Compound, Space group, Case, Method, Remark, Result, expt.
CsRbN3I, P4212, -, PET-MAD-S 1.6 (machine-learned potential), -, transverse speed of sound in a polycrystal 1.557 km/s; elastic Debye temperature 168.3 K, -
Ta2W2Ir, I4/mmm, -, r2SCAN, -, lowest optical phonon at the zone centre (negative if imaginary) 97.68 cm⁻¹, -
Sc4PAsSb2, P2/m, -, N12-SX, -, calculated band gap 0.00 eV, -
BaO8P2Si, C2/m, -1% [010] uniaxial strain, rSCAN, -, calculated band gap 6.16 eV, -
LiYSe2, I41/amd, -, MACE-MPA-0+D3(BJ) (machine-learned potential), -, volume 22.2 Å³ per atom, -
CN2Zn, R-3m, -, LDA, -, bulk modulus 142 GPa, -
AsBiGe2Se5, Cm, -, PET-OMat-S (machine-learned potential), -, lowest optical phonon at the zone centre (negative if imaginary) -65.76 cm⁻¹, -
Hg4SeTe3, R-3m, -, SevenNet-0 (machine-learned potential), -, lowest optical phonon at the zone centre (negative if imaginary) -73.04 cm⁻¹, -
MgTiPtIr, F-43m, -, PBEsol, -, "density of states within about 0.2 eV of the Fermi level 0.693 states/eV per atom; mean Fermi velocity 4.114 10⁵ m/s; Drude plasma energy (mean over directions) 4.875 eV; resistivity times mean free path, ρλ (mean over directions) 9.676 10⁻¹⁶ Ω m²", -
W2AlNi, Pmm2, -, PBEsol, -, lowest optical phonon at the zone centre (negative if imaginary) -68.26 cm⁻¹, -
delta-YH2, Fm-3m, -, HISS, -, volume 11.6 Å³ per atom, volume 12.02 Å³/atom (diffraction)
HfInMg2, P4/mmm, -, WC+SOC, -, density of states within about 0.2 eV of the Fermi level 0.447 states/eV per atom; mean Fermi velocity 4.882 10⁵ m/s, -
AlBGa2Sb4, R3m, -, AM05, -, density of states within about 0.2 eV of the Fermi level 0.037 states/eV per atom, -
Ba4S2SeTe, Pmmm, +1.5% [001] uniaxial strain, r²SCAN+D3(BJ)-ATM, -, calculated band gap 2.17 eV, -
AlIrMgRh, F-43m, -, rev-vdW-DF2, -, density of states within about 0.2 eV of the Fermi level 0.264 states/eV per atom; mean Fermi velocity 9.398 10⁵ m/s; shear modulus (Hill average) 101.7 GPa; Young's modulus (Hill average) 257.0 GPa; elastic constant C11 307.1 GPa; elastic constant C12 118.2 GPa, -
MgHf2Au3, P4/mmm, -, PBEsol, without LO-TO splitting, highest zone-center phonon frequency 235 cm⁻¹, -
IrNb6Pt, Pm-3, -, vdW-DF3-opt1, -, density of states within about 0.4 eV of the Fermi level 0.933 states/eV per atom, -
Heusler ZrPd2Al, Fm-3m, -, WC, without LO-TO splitting, highest zone-center phonon frequency 241 cm⁻¹, -
AsBiK2Li4, Pmm2, -, optPBE-vdW, -, calculated smallest direct gap 0.385 eV, -
Nb5Pd, Cmmm, "biaxial ε∥ = -1%, (010) plane", r²SCAN+D3(BJ), -, "density of states within about 0.2 eV of the Fermi level 0.810 states/eV per atom; energy relative to the unstrained cell 3.116 meV/atom; mean in-plane stress, positive in tension -2.814 GPa", -
NiSn, Pmmn, -, SCAN+rVV10, -, density of states within about 0.2 eV of the Fermi level 0.371 states/eV per atom; mean Fermi velocity 5.843 10⁵ m/s, -
AsBa2I, R-3m, -, HSE06, doubtful: it includes the strain energy of another functional's geometry, formation energy -1.72 eV per atom, -
GeW3, P4/mmm, -, LDA, doubtful: it includes the strain energy of another functional's geometry, formation energy 0.35 eV per atom, -
Ag8CuNi, Cmmm, "biaxial ε∥ = -1.5%, (001) plane", HSE06, -, volume 16.2 Å³ per atom, -